HSE06 hybrid DFT run on Rh4Sb4SeS3 (R3), (0001) biaxial strain, ε_∥ = +3%, ε_⊥ = 0 finished: calculated VBM–CBM gap = 1.29 eV
GW (G₀W₀@HSE06) run on silver cadmium aluminum telluride AgCdAlTe3 (Cm), (001) plane strained biaxially by +1.6% finished: calculated minimum direct band gap = 1.581 eV
PET-OMat-S (machine-learned potential) run on intermetallic Pd2Pt3Ni2 (I4mm) finished: C44 = 76.21 GPa, Poisson's ratio (Hill) = 0.368, v_L (polycrystal) = 4.303 km/s, polycrystalline shear wave velocity = 1.966 km/s, Debye temperature derived from elastic moduli = 272.6 K
r2SCAN meta-GGA run on W2MnPtNi2 (P4mm) finished: net spin moment = 0.00 μB/atom
HSE06 hybrid DFT run on intermetallic MnAu2Al (Pmmm) finished: mean density of states in a window of roughly ±0.4 eV centred on E_F = 0.267 states/eV per atom, maximum local spin moment = 4.354 μ_B
DFT (PBEsol) run on potassium thallium zinc phosphide KTlZn2P2 (P-3m1) finished: ΔH_f = -0.24 eV per atom
DFT-LDA run on intermetallic SrLiSn (P-6m2) finished: ΔH_f = -0.60 eV per atom
HSE06 hybrid DFT run on tetragonal TiRh finished: atomic volume = 14.6 Å^3/atom; vs lab value: volume 14.60 Å³/atom (diffraction)
DFT (PBEsol) run on ZnCoC4N4Se4 (I-4) finished: hole conductivity effective mass (directional harmonic mean) = 1.532 m₀, maximum local spin moment = 2.254 μ_B
MACE-MPA-0 (machine-learned potential) run on Bi2SO6 (Cmce) finished: lowest q = 0 optical phonon frequency ν_opt (minus sign if imaginary) = -626.2 cm⁻¹
HSE06 hybrid DFT run on 2H-silver aluminium oxide, (11-20) plane strained biaxially by +2.4% finished: calculated minimum direct band gap = 3.666 eV, median photon energy hν for optical transitions = 6.613 eV, energy difference ΔE with respect to the unstrained lattice = 15.58 meV atom⁻¹, average in-plane stress (tensile positive) = 9.271 GPa
DFT (PBEsol) run on G-phase MnAl12 finished: atomic volume = 15.7 Å^3/atom
SG4 run on intermetallic Ca2Au5Al2 (P4/mmm), (100) plane strained biaxially by +0.5% finished: atomic volume = 19.8 Å^3/atom
DFT (PBEsol) run on CdInPS (R3m) finished: bulk modulus B_0 = 64 GPa
WC run on rhombohedral Ba2BiTaO6, 2 GPa finished: calculated minimum direct band gap = 2.494 eV; vs lab value: Ba2BiTaO6 (R-3): band gap 3.2 eV (film, 40 nm, optical absorption)
DFT-LDA run on B2 MgY (Pm-3m) finished: atomic volume = 25.4 Å^3/atom; vs lab value: volume 27.20 Å³/atom (diffraction)